Calculated properties

## MgLaZn2In (I-4m2)
rev-vdW-DF2 results
density of electronic states g(E) within roughly 0.2 eV on either side of the Fermi level: 0.606 states/eV per atom

## La4PdAg3 (110) surface (P4/mmm), t_film = 13.2 Å
r²SCAN results
⟨d_NN⟩: 3.098 angstrom
film thickness t from the outermost nuclear positions: 10.93 angstrom
shortest nearest-neighbor distance: 2.905 angstrom

## MnO2 (Pnnm)
TM results
density of electronic states g(E) within roughly 0.4 eV on either side of the Fermi level: 0.124 states/eV per atom
largest local magnetic moment (spin contribution): 2.534 Bohr magnetons
experiment: MnO2 (rutile, P42/mnm): ordered moment = 2.34 μB (for Mn, neutron scattering)

## Ta6W5Ru (001) surface (Immm), t_film = 6.8 Å
GGA-PBEsol results
vacuum work function: 4.86 eV